With CHGNet 0.3.0 (machine-learned potential), we obtain for AlB2-type HfB2 (space group P6/mmm) (remark: without LO-TO splitting) a maximum zone-center phonon frequency (no LO-TO splitting) of 768 cm⁻¹.

With PBEsol, we obtain for ScBN2 (space group P3m1) (remark: without LO-TO splitting) a maximum zone-center phonon frequency (no LO-TO splitting) of 1067 cm⁻¹.

Calculations on zinc blende ZnTe with PBE (remark: without LO-TO splitting) yield a maximum zone-center phonon frequency (no LO-TO splitting) of 167 cm⁻¹. In experiments on it, the highest zone-centre phonon is 176.8 cm⁻¹ (inelastic neutron scattering at room temperature).

Calculations on WMoN2 (space group P63/mmc) (+1.5% biaxial strain in the (0001) plane) with r2SCAN (remark: without LO-TO splitting) yield a maximum zone-center phonon frequency (no LO-TO splitting) of 556 cm⁻¹.

Calculations on diamond cubic Sn (+0.75% biaxial strain in the (001) plane) with LDA (remark: without LO-TO splitting) yield a maximum zone-center phonon frequency (no LO-TO splitting) of 191 cm⁻¹. When Sn (diamond cubic (alpha-Sn), Fd-3m) is measured, the highest zone-centre phonon is 198 cm⁻¹ (film, 300 K, Raman spectroscopy).

Calculations on fluorite-type CoSi2 (-2.25% biaxial strain in the (110) plane, other dimensions held) with PBEsol (remark: without LO-TO splitting) yield a maximum zone-center phonon frequency (no LO-TO splitting) of 383 cm⁻¹.

With r2SCAN, we obtain for cubic Ca3AsI3 (space group Pm-3m) (remark: without LO-TO splitting) a maximum zone-center phonon frequency (no LO-TO splitting) of 183 cm⁻¹.

With PBEsol, we obtain for SnGeO4 (space group Cmmm) (remark: without LO-TO splitting) a maximum zone-center phonon frequency (no LO-TO splitting) of 774 cm⁻¹.

Calculations on Co4GeSi3 (space group R3) (at 3 GPa) with PET-OMAD-S (machine-learned potential) (remark: without LO-TO splitting) yield a maximum zone-center phonon frequency (no LO-TO splitting) of 430 cm⁻¹.

Calculations on a free-standing 2D crystal of NbSSe (on the lattice of MoSSe) with PBEsol (remark: without LO-TO splitting) yield a maximum zone-center phonon frequency (no LO-TO splitting) of 402 cm⁻¹.

Calculations on Ni2AuCuSn4 (space group P2/m) with SevenNet-l3i5 (machine-learned potential) (remark: without LO-TO splitting) yield a maximum zone-center phonon frequency (no LO-TO splitting) of 224 cm⁻¹.

With SevenNet-l3i5 (machine-learned potential), we obtain for CaZn5O6 (space group P-4m2) (remark: without LO-TO splitting) a maximum zone-center phonon frequency (no LO-TO splitting) of 531 cm⁻¹.

Calculations on HfTi3 (space group P4/mmm) with r2SCAN (remark: without LO-TO splitting) yield a maximum zone-center phonon frequency (no LO-TO splitting) of 218 cm⁻¹.

With PBEsol, we obtain for wurtzite InN (space group P63mc) (+3% biaxial strain in the (10-10) plane) (remark: without LO-TO splitting) a maximum zone-center phonon frequency (no LO-TO splitting) of 533 cm⁻¹. As measured, InN (F-43m) has a highest zone-centre phonon of 457 cm⁻¹ (film, Raman scattering).

Calculations on 4H-GeC (space group P63mc) (-1% biaxial strain in the (0001) plane) with LDA (remark: without LO-TO splitting) yield a maximum zone-center phonon frequency (no LO-TO splitting) of 802 cm⁻¹.

Calculations on GeS (space group R3m) with PBE (remark: without LO-TO splitting) yield a maximum zone-center phonon frequency (no LO-TO splitting) of 207 cm⁻¹.

With PBE, we obtain for YSc2N3 (space group P-3m1) (-2.4% biaxial strain in the (0001) plane) (remark: without LO-TO splitting) a maximum zone-center phonon frequency (no LO-TO splitting) of 631 cm⁻¹.

Calculations on SiGe (space group P-6m2) (+2% uniaxial strain along [11-20], other dimensions held) with PBEsol (remark: without LO-TO splitting) yield a maximum zone-center phonon frequency (no LO-TO splitting) of 456 cm⁻¹. Experiment gives Si0.5Ge0.5 (diamond-type random alloy, Fd-3m) a highest zone-centre phonon of 490 cm⁻¹ (film, 300 K, Raman scattering).

With PET-OMat-S (machine-learned potential), we obtain for MoIrSi (space group F-43m) (remark: without LO-TO splitting) a maximum zone-center phonon frequency (no LO-TO splitting) of 290 cm⁻¹.

With PBEsol, we obtain for WMo2 (space group P-3m1) (+1.5% uniaxial strain along [0001]) (remark: without LO-TO splitting) a maximum zone-center phonon frequency (no LO-TO splitting) of 242 cm⁻¹.

Calculations on AlGa2N3 (space group Imm2) (+1% biaxial strain in the (001) plane) with PET-OMat-S (machine-learned potential) (remark: without LO-TO splitting) yield a maximum zone-center phonon frequency (no LO-TO splitting) of 675 cm⁻¹.

Calculations on TiMoC2 (space group P4/mmm) with MACE-MPA-0 (machine-learned potential) (remark: without LO-TO splitting) yield a maximum zone-center phonon frequency (no LO-TO splitting) of 511 cm⁻¹.

With PBE, we obtain for Sn2SSe (space group R-3m) (-0.5% biaxial strain in the (11-20) plane) (remark: without LO-TO splitting) a maximum zone-center phonon frequency (no LO-TO splitting) of 181 cm⁻¹.

With PET-OMat-S (machine-learned potential), we obtain for wurtzite GaSb (+1% biaxial strain in the (10-10) plane) (remark: without LO-TO splitting) a maximum zone-center phonon frequency (no LO-TO splitting) of 207 cm⁻¹. In the lab, GaSb (F-43m) shows a highest zone-centre phonon of 226 cm⁻¹ (by Raman scattering, on a bulk sample).

Calculations on La2S2Se (space group P-3m1) with PBE+D3(BJ) (remark: without LO-TO splitting) yield a maximum zone-center phonon frequency (no LO-TO splitting) of 260 cm⁻¹.

With PBE, we obtain for tetragonal InTe (space group I4/mcm) (remark: without LO-TO splitting) a maximum zone-center phonon frequency (no LO-TO splitting) of 176 cm⁻¹.

With SevenNet-l3i5 (machine-learned potential), we obtain for Cu2SiO4 (space group I41/amd) (remark: without LO-TO splitting) a maximum zone-center phonon frequency (no LO-TO splitting) of 832 cm⁻¹.

Calculations on PbZnSeTe (space group P3m1) with PBE (remark: without LO-TO splitting) yield a maximum zone-center phonon frequency (no LO-TO splitting) of 187 cm⁻¹.

Calculations on Sc4AlN5 (space group C2/m) with PET-OMat-S (machine-learned potential) (remark: without LO-TO splitting) yield a maximum zone-center phonon frequency (no LO-TO splitting) of 646 cm⁻¹.

With PET-MAD-S 1.6 (machine-learned potential), we obtain for Rb2AuGaH6 (space group Fm-3m) (remark: without LO-TO splitting) a maximum zone-center phonon frequency (no LO-TO splitting) of 961 cm⁻¹.

With vdW-DF-C09, we obtain for ScZnGe (space group P-62m) (remark: without LO-TO splitting) a maximum zone-center phonon frequency (no LO-TO splitting) of 245 cm⁻¹.

With SevenNet-0+D3(BJ) (machine-learned potential), we obtain for HfPtS4 (space group P2/m) (-3.6% biaxial strain in the (100) plane) (remark: without LO-TO splitting) a maximum zone-center phonon frequency (no LO-TO splitting) of 348 cm⁻¹.